1. Hf2TaRu [P4/mmm], Sc substituting for Hf, 1 in 16: r2SCAN lattice constant a 3.217 Å, lattice constant c 7.127 Å, mean distance from the doped site to its 13 nearest neighbours 2.998 Å, change in volume per atom 0.038 %
2. cubic Laves phase HfFe2, Ta-for-Hf substitution (Ta(Hf)), 12.5% Ta: r2SCAN lattice constant a 7.005 Å, mean distance from the doped site to its 16 nearest neighbours 2.922 Å, change in volume per atom -1.041 %
3. CsCl-type ruthenium aluminide: r2SCAN lattice constant a 2.982 Å; vs experimental value: a = 2.992 Å (diffraction)
4. Ta2Ni3Zn [P63/mmc]: r2SCAN lattice constant a 4.848 Å, lattice constant c 7.688 Å, density 12.81 g/cm³, mean distance to the nearest neighbour 2.481 Å, shortest distance between two atoms 2.352 Å
5. Co3 Si2 [#187]: r2SCAN lattice constant a 3.780 Å, lattice constant c 4.730 Å
6. Si6 Ta1 V2 [#21], Nb-for-Ta substitution (Nb(Ta)), 1 in 4: r2SCAN lattice constant a 4.652 Å, lattice constant b 7.983 Å, lattice constant c 6.405 Å, mean distance from the doped site to its 10 nearest neighbours 2.637 Å, change in volume per atom 0.081 %
7. Nb2 Si6 Ta1 [#21]: r2SCAN lattice constant a 4.790 Å, lattice constant b 8.293 Å, lattice constant c 6.571 Å
8. NiAs-type titanium monoselenide, Mn-for-Ti substitution (Mn(Ti)), 1 in 18: r2SCAN lattice constant a 3.574 Å, lattice constant c 6.560 Å, mean distance from the doped site to its 6 nearest neighbours 2.646 Å, change in volume per atom 5.776 %
9. Ag1 O2 Rb5 S1 [#123]: r2SCAN lattice constant a 5.504 Å, lattice constant c 9.448 Å, density 3.476 g/cm³, mean distance to the nearest neighbour 2.607 Å, mean distance from Rb to its 2 nearest neighbours 2.770 Å
10. Ge1 O8 Sn3 [#21]: r2SCAN lattice constant a 5.549 Å, lattice constant b 9.909 Å, lattice constant c 5.562 Å
11. Al6 Cu1 Ni3 Pt2 [#8]: r2SCAN lattice constant a 12.52 Å, lattice constant b 4.167 Å, lattice constant c 7.238 Å
12. Cd1 Hg2 Mg1 Te4 [#160], Al-for-Cd substitution (Al(Cd)), 1 in 4: r2SCAN lattice constant a 4.655 Å, lattice constant c 44.82 Å, mean distance from the doped site to its 4 nearest neighbours 2.696 Å, change in volume per atom 0.114 %
13. Chevrel-phase Mo6BiSe8, W-for-Mo substitution (W(Mo)), 1 in 12: r2SCAN (remark: doubtful: the cells may differ in a second way, such as a distortion that only some of them made, so their differences needn't come from the stated change) lattice constant a 9.668 Å, lattice constant c 11.83 Å, change in volume per atom 0.955 %
14. Zr5AlSn3 [P63/mcm], Pb substituting for Al, 1 in 4: r2SCAN lattice constant a 8.745 Å, lattice constant c 5.922 Å, mean distance from the doped site to its 8 nearest neighbours 2.908 Å, change in volume per atom 1.254 %
15. Ac2SnAt2, As substituting for Sn in a sheet, 1 in 7: r2SCAN lattice constant a 4.822 Å, height between the outermost atoms 8.054 Å, mean distance from the doped site to its 6 nearest neighbours 3.268 Å, change in area per atom -1.851 %
16. RuWO5 [Amm2], S substituting for O (next to 2 Ru and 1 W), 1 in 20: r2SCAN (remark: doubtful: the cells may differ in a second way, such as a distortion that only some of them made, so their differences needn't come from the stated change) lattice constant a 3.692 Å, lattice constant b 4.122 Å, lattice constant c 12.34 Å, mean distance from the doped site to its 3 nearest neighbours 2.295 Å, change in volume per atom 4.464 %
17. Pd1 V7 [#229]: r2SCAN lattice constant a 5.976 Å, density 7.205 g/cm³, mean distance to the nearest neighbour 2.588 Å, mean distance from Pd to its 8 nearest neighbours 2.588 Å
18. F6 Sn1 Sr1 [#225], Pb-for-Sn substitution (Pb(Sn)), 1 in 4: r2SCAN lattice constant a 8.808 Å, mean distance from the doped site to its 6 nearest neighbours 2.054 Å, change in volume per atom 1.800 %
19. Heusler MgPd2Sb, Bi-for-Sb substitution (Bi(Sb)), 1 in 8: r2SCAN lattice constant a 6.510 Å, mean distance from the doped site to its 8 nearest neighbours 2.930 Å, change in volume per atom 0.991 %
20. Co1 Ni1 Si1 [#62], Mo-for-Co substitution (Mo(Co)), 12.5% Mo: r2SCAN lattice constant a 5.081 Å, lattice constant b 3.669 Å, lattice constant c 6.976 Å, mean distance from the doped site to its 13 nearest neighbours 2.599 Å, change in volume per atom 3.554 %
21. cadmium sulphide [#160], Bi-for-S substitution (Bi(S)) (site 3 of 3), 1 in 12: r2SCAN lattice constant a 4.181 Å, lattice constant c 31.20 Å, mean distance from the doped site to its 4 nearest neighbours 2.812 Å, change in volume per atom 3.325 %
22. Mo2 S3 Se1 [#160]: r²SCAN+D3(BJ) lattice constant a 3.203 Å, lattice constant c 74.83 Å
23. Ag3 F7 Si1 [#8], In-for-Si substitution (In(Si)), 1 in 4: PBEsol lattice constant a 8.522 Å, lattice constant b 7.152 Å, lattice constant c 5.805 Å, mean distance from the doped site to its 6 nearest neighbours 2.088 Å, change in volume per atom 0.266 %
24. Ga5Al3P5As3 [P1], Si substituting for Al (next to 1 As, 1 Ga and 2 P), 1 in 6: r2SCAN lattice constant a 3.908 Å, lattice constant b 6.763 Å, lattice constant c 13.21 Å, mean distance from the doped site to its 4 nearest neighbours 2.388 Å, change in volume per atom -0.733 %